BiPS [Pnma] | MACE-MPA-0 (machine-learned potential) (remark: doubtful: it relaxed to a cell whose proportions differ from the given one's by over 8%) | atomic volume: 24.6 Å^3/atom
CaGe2O5 [#2], W replacing Ge (site 2 of 3), sublattice concentration 1/12 | r2SCAN+rVV10 | total magnetization of the cell: 2 μB | highest spin moment of any atom: 0.991 μB
BaPdO3 [#12], (010)-oriented surface, thickness t = 5.6 Å | r²SCAN | electron affinity χ: 3.12 eV
Sr3Cr2O8 [#5] | PET-OMat-S (machine-learned potential) | atomic volume: 14.4 Å^3/atom; vs experiment: Sr3Cr2O8 (R-3m): volume = 13.89 Å³/atom (diffraction)
wurtzite-derived zinc silicon nitride, Ni replacing Si, sublattice concentration 1/8 | r²SCAN | calculated width of the largest electronic gap close to E_F: 1.917 eV | calculated highest occupied to lowest unoccupied eigenvalue gap: 0.096 eV
Pd2CuIn [#123], neutral Cu-on-Pd antisite, pure-element reservoirs, 32-atom supercell | GGA-PBEsol | E_form: 0.89 eV
Nb3W3Ga2 [#155] | SevenNet-l3i5 (machine-learned potential) | heat of formation: -0.14 eV atom⁻¹
La2OS2 [Ibam] | DD-RSH-CAM | calculated width of the largest electronic gap close to E_F: 2.271 eV | calculated highest occupied to lowest unoccupied eigenvalue gap: 2.271 eV
Zr2SSeTe2 [#6], sheet, 2L | HSE06+D3(BJ) (remark: doubtful) | calculated minimum direct band gap: 0.327 eV
Cs2SrSn2Se4 [#12], (010)-oriented surface, thickness t = 4.2 Å | SG4 (remark: doubtful: the cells may differ in a second way, such as a distortion that only some of them made, so their differences needn't come from the stated change) | calculated electronic band gap: 1.29 eV
Cu5Si2S7 [#1], As replacing Si, sublattice concentration 1/4 | r²SCAN | substitution energy: 2.06 eV
Zr2Cr3Si [#194], neutral Zr vacancy defect, simulation box of 36 atoms | r2SCAN+SOC | electronic DOS in a window of about ±0.4 eV centered on the Fermi energy: 0.863 states/eV per atom
Cs2AgPbBr3Cl3 [Fmm2] | r²SCAN | electronic DOS in a window of about ±0.4 eV centered on the Fermi energy: 0.158 states/eV per atom | Γ-point frequency of the computational cell's topmost phonon branch: 215.1 cm^-1
Cu5Al [#189], (10-10)-oriented surface, thickness t = 15.3 Å | vdW-DF3-opt2 | electronic DOS in a window of about ±0.2 eV centered on the Fermi energy: 0.348 states/eV per atom
CaAl2Te4 [#97] | HSE | atomic volume: 31.7 Å^3/atom
YbPt3 [#221], (111)-oriented surface, thickness t = 4.7 Å | HSE | work function: 3.92 eV
berndtite (stannic sulfide) [#164] | r2SCAN+D3(BJ)-ATM+SOC | average electron effective mass: 0.47 m_0
Sn5Te6 [C2/m], (110) surface, 12.4 Å film | r²SCAN | work function: 4.72 eV
SrMgSe2 [#166] | PET-MAD-S 1.6 (machine-learned potential) | C44: 37.51 GPa | VRH Poisson's ratio: 0.257 | polycrystalline longitudinal sound velocity: 4.689 km s⁻¹ | v_t (polycrystal): 2.683 km s⁻¹ | Debye temperature derived from elastic moduli: 302.2 K
Ca4LaSe5 [I4/mmm], (110) surface, 8.9 Å film | GGA-PBEsol | E_surf: 0.47 J/m²
lanthanum cobalt phosphide oxide, (100) film, thickness ~10 Å, Lu replacing the outermost La atoms | r²SCAN (remark: doubtful) | electronic DOS in a window of about ±0.2 eV centered on the Fermi energy: 0.279 states/eV per atom
TaMo2 [#164], Mn replacing Mo (next to 2 Mo and 6 Ta), sublattice concentration 1/24 | HSE | electronic DOS in a window of about ±0.4 eV centered on the Fermi energy: 0.447 states/eV per atom
HfCo6Zn5, (010) film, approx. thickness: 12 Å, orientation: {110} (parent cubic basis), substitution: In for outermost Zn | N12 | electronic DOS in a window of about ±0.2 eV centered on the Fermi energy: 0.972 states/eV per atom
Mo2GaC MAX phase, As replacing Ga, sublattice concentration 1/8 | r²SCAN | lattice parameter along the a axis: 3.089 Å | c lattice constant: 12.84 Å | average nearest-neighbor distance at the 12-coordinate dopant site: 2.873 Å | per-atom volume change ΔV/V_0: -0.030 %